BaO4Pt3 (#223)
functional: DFT (r2SCAN)
mass per unit volume: 12.20 g/cm³
energy above the convex hull of competing phases: 172 meV/atom
cohesion energy: 4.88 eV per atom
N(E_F): 0.15 per eV per atom

Ni2SiV3 (#227)
functional: DFT (r2SCAN)
largest atomic magnetic moment: 1.23 μB
magnetization: 0.79 T
absolute value of the spin polarization at E_F: 13 %
energy gain of the FM state over the most stable alternative spin configuration: 10 meV per magnetic atom

Pd5Se4 (P21/c), (10-2) surface, slab: large
functional: BEEF-vdW, on RPBE's structures
C adsorption energy (BEEF-vdW): 3.48 eV
ΔE_CH3* (BEEF-vdW): 0.57 eV
BEEF-vdW adsorption energy difference E_ads(C) − E_ads(CH3): 2.91 eV

Ga6LaPd (102) (#123)
functional: DFT (r2SCAN)
work function φ: 4.35 eV

ScSbO3 (R3m)
functional: DFT (r2SCAN)
K_0: 88 GPa

CaAl2S4 (calcium thioaluminate) (#164)
functional: r²SCAN+rVV10
K_0: 41 GPa

MnO (manganous oxide) (#119)
functional: DFT (r2SCAN)
V/N: 12.8 Å³/atom
expt.: MnO (Fm-3m): volume 10.97 Å³/atom (diffraction)

Cs5Ca2As2 (I4/mmm)
functional: r²SCAN+rVV10
remark: the magnetic order is undecided
magnetic moment per atom: 0.08 μB/atom